Simulation summary

DFT (PBEsol) run on perovskite-type rubidium niobate in Amm2, -1.2% axial strain in the [001] direction finished: lattice constant a = 3.997 Å, lattice constant b = 5.790 Å, lattice constant c = 5.751 Å, density = 5.648 g/cm³, longest distance from O to its first shell of neighbours = 2.009 Å, mean transverse strain = 0.133 %; vs expt.: RbNbO3 (orthorhombic perovskite, Amm2): a = 3.994, b = 5.822, c = 5.865 Å (single crystal, 293 K, single-crystal XRD, on the paper's own axes)
PBE+D3(BJ) run on HfZr₂Se₆ in C2/m, +0.8% axial strain in the [100] direction finished: lattice constant a = 19.52 Å, lattice constant b = 3.734 Å, lattice constant c = 6.041 Å, density = 6.298 g/cm³, mean distance to the nearest neighbour = 2.677 Å, shortest distance from Hf to its first shell of neighbours = 2.669 Å